DFT results

NiAs-type IrSn / DFT-PBE / calculated band gap E_g: 0.00 eV
SmErCl6 (P-6) / hybrid DFT (HSE06) (remark: 4f levels left out) / calculated band gap E_g: 5.32 eV
cesium stannate (Cs₂SnO₃) (No. 63) / hybrid DFT (HSE06) / calculated band gap E_g: 4.28 eV
Cr5Ga3 (I4/mcm) / DFT-PBEsol / calculated band gap E_g: 0.00 eV
ZrIBr (No. 11) / hybrid DFT (HSE06) / calculated band gap E_g: 0.65 eV
RbLuW₂O₈ (No. 164) / r2SCANh / calculated band gap E_g: 6.05 eV
Li2ZnSnS4 (Pc) / r2SCANh / calculated band gap E_g: 3.41 eV; vs experiment: band gap = 2.87 eV (powder, diffuse reflectance)
Sr₂CoH₅ (No. 107) / DFT (r2SCAN) / calculated band gap E_g: 0.44 eV
rhombohedral BiAlO3 (R3c) / hybrid DFT (HSE06) / calculated band gap E_g: 4.10 eV
Al2AsP (I-42d) / hybrid DFT (HSE06) / calculated band gap E_g: 2.15 eV
YPd2Si (Pnma) / DFT (r2SCAN) / calculated band gap E_g: 0.00 eV
FeBe4Si (F-43m) / DFT-PBE / calculated band gap E_g: 0.65 eV